First-principles data

Tl2Te3 (No. 9), r2SCAN+rVV10 optimized structure
functional: HSE
computed VBM–CBM gap: 0.73 eV
measured: Tl2Te3 (C2/c): band gap 0.7 eV (single crystal, conductivity and Hall effect)

Tl2Hg3Te4 (No. 15)
functional: r2SCAN, corrected for spin-orbit coupling
heat of formation: -0.24 eV atom⁻¹

CuHg(SeO3)2 (P21/c)
functional: AM05
remark: it relaxed far from the starting structure
computed E_g^dir: 0.81 eV

CuAlTe2 (I-42d)
functional: revPBE
unit-cell parameter a: 6.145 angstrom
unit-cell parameter c: 12.193 angstrom
measured: a = 5.96, c = 11.78 Å (experimental value quoted from Hahn et al.)

GdPd3 (Pm-3m)
functional: rev-vdW-DF2
remark: in its own antiferromagnetic order
magnetic moment per atom: 0.00 Bohr magnetons per atom
measured: saturation moment per atom 1.75 μB (cubic AuCu3 type, 1.8 K, isothermal magnetisation)

9R-BaRuO3 (R-3m)
functional: LAK
unit-cell parameter a: 5.847 angstrom
unit-cell parameter c: 21.897 angstrom
measured: a = 5.75, c = 21.6 Å (9R, ceramic)

ferruccite (NaBF4) (No. 63)
functional: r2SCAN+rVV10
volume: 11.3 Å^3/atom
measured: volume 12.11 Å³/atom (diffraction)

Os2Si3 (No. 60)
functional: HSE
computed VBM–CBM gap: 1.51 eV
measured: band gap 2.3 eV (direct, approximate)

C15 LuFe2 (Fd-3m)
functional: r2SCAN+rVV10
cohesive energy per atom: 4.88 eV atom⁻¹

tetragonal TlS (No. 140)
functional: HSE
computed E_g^dir: 1.63 eV
measured: TlS (TlS II, α-NaFeO2 type, R-3m): optical gap 1.0 eV (298 K, high-pressure phase retained at ambient pressure, uncertainty 0.1 eV, optical absorption)

eskolaite (Cr2O3)
functional: HSEsol
ε_∞: 5.37
measured: electronic permittivity 6.5 (square of refractive index)

Ti5Ge3 (No. 193)
functional: RPBE
volume: 16.6 Å^3/atom
measured: volume 16.06 Å³/atom (diffraction)

Cs2NaBiCl6 (Fm-3m)
functional: DFT-LDA
volume: 29.4 Å^3/atom
measured: volume 31.87 Å³/atom (298 K, diffraction)

HgIn2Te4 (I-42m)
functional: optB86b-vdW
unit-cell parameter a: 6.236 angstrom
unit-cell parameter c: 12.661 angstrom
measured: a = 6.186, c = 12.37 Å (defect stannite)

α-P4S3 (No. 62)
functional: BEEF-vdW
computed VBM–CBM gap: 2.84 eV

sylvanite (AgAuTe4)
functional: r2SCAN0
unit-cell parameter a: 9.000 angstrom
lattice constant b: 4.696 angstrom
unit-cell parameter c: 10.133 angstrom
unit cell parameter beta: 123.74 degrees
measured: b = 4.478 Å (X-ray structure refinement, on the paper's own axes)

cubic BaSnO3 (No. 221)
functional: HSE
volume: 14.0 Å^3/atom
measured: volume 13.87 Å³/atom (diffraction)

chalcopyrite ZnGeP2 (No. 122), at the r2SCAN geometry
functional: PBEsol with ACBN0's U's
computed VBM–CBM gap: 1.49 eV
measured: band gap 2.2 eV (chalcopyrite, 0 K, direct)

CrF2 (No. 14)
functional: vdW-DF3-opt2
heat of formation: -2.30 eV atom⁻¹
measured: formation enthalpy -181 kcal/mol (single crystal, 298 K)

Cs (No. 229)
functional: DFT-LDA
remark: from a calculation that gave no moduli
elastic stiffness coefficient c11: 2.8 GPa
elastic stiffness coefficient c12: 2.3 GPa
elastic stiffness coefficient c13: 2.3 GPa
elastic stiffness coefficient c33: 2.8 GPa
elastic stiffness coefficient c44: 1.9 GPa
elastic stiffness coefficient c66: 1.9 GPa
measured: C11 2.47 GPa (bcc), C12 2.06 GPa (cubic, single crystal, 78 K), C44 1.48 GPa (bcc, single crystal, 78 K)

MnNi (No. 123)
functional: RPBE
spin magnetic moment of Mn: 3.28 Bohr magnetons
spin magnetic moment of Ni: 0.00 Bohr magnetons
measured: MnNi (CuAu (L1_0) type, P4/mmm): ordered moment 4 μB (for Mn, 77 K, neutron diffraction)

ZrCl3 (P63/mcm)
functional: HSE06+D3
spin magnetic moment of Zr: 0.25 Bohr magnetons

cubic VO
functional: revTPSS
volume: 9.4 Å^3/atom
measured: volume 8.57 Å³/atom (diffraction)

Ni3S2 (No. 155)
functional: GGA-PBEsol
spin magnetic moment of Ni: 0.00 Bohr magnetons